First-principles data

| crystal | symmetry | theory | remark | calculated min. direct gap [eV] | experimental value |
|---|---|---|---|---|---|
| MgZnSSe | P3m1, #156 | PBEsol | - | 1.629 | - |
| In₅P₃As₂ | I-4m2, #119 | LDA | doubtful: the gap is so narrow that the bands may be crossed or inverted | 0.107 | In5P3As2 (alloy, F-43m): band gap 0.93 eV (film, 4 K, photoluminescence) |